First-principles data

r2SCAN meta-GGA run on K2Cu2CrTe4 (space group C2/m) finished: formation energy = -0.64 eV per atom
r2SCAN meta-GGA run on cubic In4Sn4Bi3Sb (space group P-43m) finished: formation energy = 0.15 eV per atom
DFT (PBEsol) run on rhombohedral In2Tl2Al3P7 (space group R3m) finished: formation energy = -0.20 eV per atom
r2SCAN meta-GGA run on WMoIr2Co4 (space group Amm2) finished: formation energy = -0.07 eV per atom
PET-OMat-S (machine-learned potential) run on cubic Cs2NaCoC6N6 (space group Fm-3m) finished: formation energy = -0.26 eV per atom
PET-OMAD-S (machine-learned potential) run on rhombohedral K2InSbI6 (space group R3) finished: formation energy = -0.94 eV per atom
MACE-MPA-0+D3(BJ) (machine-learned potential) run on monoclinic Hf3ZrS3Se5 (space group Cm) finished: formation energy = -1.49 eV per atom
rev-vdW-DF2 run on trigonal Hf4SnSe6Te4 (space group P3m1) finished: formation energy = -0.95 eV per atom
DFT-LDA run on FeSi-type PtAl (remark: doubtful: it includes the strain energy of another functional's geometry) finished: formation energy = -1.05 eV per atom; vs measured: formation enthalpy -1.036 eV/atom (quoted from the de Boer and Pretorius compilations)
PET-OMat-S (machine-learned potential) run on tetragonal Rh5Au (space group P4/mmm) finished: formation energy = 0.06 eV per atom
MS-B86bl run on orthorhombic ScCrO4 (space group Cmcm) (remark: doubtful: it includes the strain energy of another functional's geometry) finished: formation energy = -2.34 eV per atom
SCAN+rVV10 run on hexagonal RbSrSb (space group P63/mmc) finished: formation energy = -0.86 eV per atom
r²SCAN+rVV10 run on orthorhombic Co4V2Si3Ge (space group Amm2) finished: formation energy = -0.19 eV per atom
SevenNet-l3i5 (machine-learned potential) run on tetragonal Pb4CdSeTe4 (space group I4/mmm) finished: formation energy = -0.41 eV per atom
r2SCAN meta-GGA run on tetragonal Bi2RuNiO6 (space group P4/mmm) finished: formation energy = -0.98 eV per atom
WC run on NiMoF6 (space group R-3) (remark: doubtful: it includes the strain energy of another functional's geometry) finished: formation energy = -2.12 eV per atom
PET-OMat-S (machine-learned potential) run on cubic Co7Sn (space group Fm-3m) finished: formation energy = 0.13 eV per atom
DFT-LDA run on trigonal HfCo2NiSi5 (space group P3m1) (remark: doubtful: it includes the strain energy of another functional's geometry) finished: formation energy = -0.58 eV per atom
DFT (PBEsol) run on tetragonal PtPdAuGa (space group P4mm) finished: formation energy = -0.42 eV per atom
DFT (PBEsol) run on BiSbTe3 (space group C2/m) finished: formation energy = -0.01 eV per atom
rSCAN run on tetragonal Pb2CdS3 (space group I4/mmm) (remark: doubtful: it includes the strain energy of another functional's geometry) finished: formation energy = -0.67 eV per atom
DFT (PBEsol) run on tetragonal Sb2Al2NAs3 (space group P-4m2) finished: formation energy = 0.12 eV per atom
PET-MAD-S 1.6 (machine-learned potential) run on monoclinic NbAsP (space group P2/c) finished: formation energy = -0.67 eV per atom
RPA@r²SCAN run on AlW3 (space group Immm) finished: formation energy = 0.06 eV per atom
PET-OMat-S+D3(BJ) (machine-learned potential) run on rhombohedral KHBr2 (space group R-3m) finished: formation energy = -1.21 eV per atom
r2SCAN meta-GGA run on cubic MnIrCoSn (space group F-43m) finished: formation energy = -0.31 eV per atom
PET-OMat-S (machine-learned potential) run on tetragonal MgAg2SiSe4 (space group I-42m) finished: formation energy = -0.51 eV per atom
optPBE-vdW run on hexagonal PbAs (space group P63/mmc) finished: formation energy = 0.09 eV per atom
AM05 run on monoclinic InAl5As5Sb (space group Cm) (remark: doubtful: it includes the strain energy of another functional's geometry) finished: formation energy = -0.32 eV per atom
MS2 run on tetragonal Sc5RhPt4 (space group P4/mmm) (remark: doubtful: it includes the strain energy of another functional's geometry) finished: formation energy = -1.16 eV per atom
PET-OMat-S (machine-learned potential) run on tetragonal SmCoGe (space group P4/nmm) finished: formation energy = -0.63 eV per atom
PBE+U run on cubic Ba2MnReO6 (space group Fm-3m) finished: formation energy = -2.66 eV per atom